Lattice constant c, by material and method

D019 ZrNi3. Measurements give 4.303 Å (X-ray diffraction) and 4.321 Å (diffraction). Calculations give 4.251 Å with PBEsol and 4.267 Å with r2SCAN.

YMn4Al8 (I4/mmm). Experiment gives 5.09 Å (CeMn4Al8 type) and 5.12 Å (tetragonal I4/mmm, powder XRD). Calculations give 5.031 Å with PBE and 4.878 Å with r2SCAN.

RbO3Br (R3m). In the lab it is 8.12 Å (G0_7 type) and 8.099 Å (298 K, X-ray powder diffraction). Calculations give 8.096 Å with PBEsol and 8.062 Å with r2SCAN.

Cs2Cu2TiSe4 (P42/mcm). In the lab it is 14.234 Å (153 K, X-ray diffraction). Calculations give 14.21 Å with PBEsol.